Computed values

At the AM05 level, cubic perovskite O3PbSn (Pm-3m, no. 221) shows a heat of formation of -1.28 eV/atom.
According to GGA-PBEsol, ScInN2 (R-3m) (+1.6% uniaxial strain along [0001]) has a me* of 0.67 m0.
According to GGA-PBEsol, Ru2GeSi (P21) (-2% biaxial strain in the (001) plane) has a V/N of 13.3 Å^3/atom.
According to AM05, Li2CSe3 (P63/mcm) has a V/N of 19.1 Å^3/atom.
According to GGA-PBE, RbSrLaTeO6 (F-43m) (at 4.5 GPa) has a calculated lowest direct bandgap of 3.432 eV.
According to PBE+U, Fe2O14Pb3Si4 (P321, no. 150) has a lattice constant a of 8.593 Å and a cell length c of 4.650 Å.
At the GGA-PBEsol level, GaInN6Sc4 (Pm, no. 6) shows an average distance from the Ga site to its 6 nearest neighbors of 2.210 Å.
At the GGA-PBEsol level, CoNiSi4 (P4/mmm, no. 123) (at p = 3 GPa) shows a V/N of 12.4 Å^3/atom.
According to MACE-MPA-0 (machine-learned potential), TiTaNi4 (F-43m) has a V/N of 12.8 Å^3/atom.
According to GW (G0W0 from PBE), O4ScTa (P-4m2, no. 115) has a calculated lowest direct bandgap of 4.242 eV.
At the r2SCAN meta-GGA level, KLaNb2O6 (P4/mmm) (remark: doubtful: it includes the strain energy of another functional's geometry) shows a heat of formation of -2.92 eV/atom.
According to MACE-MPA-0 (machine-learned potential), Ca2O4S2TiZr (I4mm, no. 107) has a bulk modulus B of 87 GPa.
At the PBE+U level, F9Hg3KNi (P-6c2, no. 188) shows a heat of formation of -1.98 eV/atom.
At the PET-OMat-S (machine-learned potential) level, Heusler TiFe2Sn (Fm-3m) (-1.6% biaxial strain in the (001) plane) (remark: without LO-TO splitting) shows a highest-frequency Γ mode without LO–TO splitting of 270 cm^-1.
According to SCAN, a 2D sheet of SSn (remark: doubtful: it includes the strain energy of another functional's geometry) has a heat of formation of -0.38 eV/atom.
At the DFT-LDA level, Cl2Mn (C2/m, no. 12) (under biaxial strain of -3% in the (001) plane) (remark: doubtful) shows a me* of 1.62 m0.
At the PET-OMAD-S (machine-learned potential) level, TaMoN (P3m1) shows a bulk modulus B of 276 GPa.
According to RPBE, BaCa2F6 (P-3m1) (remark: doubtful: it includes the strain energy of another functional's geometry) has a heat of formation of -3.70 eV/atom.
According to r2SCAN+rVV10, tetragonal BaFe2As2 (I4/mmm) (-1.5% biaxial strain in the (001) plane) (remark: doubtful) has a calculated band-gap energy of 0.00 eV. In experiments on unstrained BaFe2As2 (phase not stated), the band gap is 0 eV (a metal, no gap).
According to PBE+D3(BJ), MgO (Fm-3m) has a calculated band-gap energy of 4.83 eV. In experiments on MgO (Fm-3m), the band gap is 7.8 eV (direct).
According to r2SCAN meta-GGA, cubic LaAlO3 (Pm-3m) (+1.6% uniaxial strain along [111]) has a V/N of 10.9 Å^3/atom. In experiments on unstrained LaAlO3 (Pm-3m), the volume is 11.08 Å³/atom (diffraction).
According to GGA-PBE, InN4Sc2Y (P2/m, no. 10) (+1% strain along the [001] axis, no transverse cell relaxation) (remark: without LO-TO splitting) has a highest-frequency Γ mode without LO–TO splitting of 587 cm^-1.
At the GGA-PBE level, BiInTe (P3m1, no. 156) (remark: doubtful: it includes the strain energy of another functional's geometry) shows a heat of formation of -0.07 eV/atom.
According to mBJ, Mg3O8Zn5 (P3m1, no. 156) (+2% strain applied along the [1-100] axis) has a calculated band-gap energy of 2.90 eV.
According to GGA-PBE, CoPtCu6 (P-6m2) (remark: doubtful: it includes the strain energy of another functional's geometry) has a heat of formation of 0.07 eV/atom.
According to SevenNet-0 (machine-learned potential), Ba2SnZrO6 (P4/mmm) (remark: without LO-TO splitting) has a highest-frequency Γ mode without LO–TO splitting of 669 cm^-1.
At the GGA-PBEsol level, Ge2O6TiZr (Pmm2, no. 25) (at p = 3 GPa) shows a lattice constant a of 3.844 Å, a b-axis lattice constant of 7.623 Å, a cell length c of 4.321 Å, a density ρ of 4.988 g/cm³ and an average distance from each atom to its closest neighbor of 1.943 Å.
According to HSEsol, Al2NP (P3m1, no. 156) (at p = 5 GPa) has a calculated lowest direct bandgap of 0.222 eV.
At the RPBE level, AgGaSSe (C2, no. 5) (C2 site ordering) shows a heat of formation of -0.47 eV/atom.
At the GGA-PBEsol level, AsB4N2P (P-42m, no. 111) shows a heat of formation of -0.18 eV/atom.
At the GGA-PBE level, GdLaO8V2 (I-4m2, no. 119) (using the GdErV2O8 cell parameters) shows a total magnetic moment per atom of 0.58 μB per atom.
According to rSCAN, C4Hf6SiV (P-6m2, no. 187) has a total magnetic moment per atom of 0.12 μB per atom.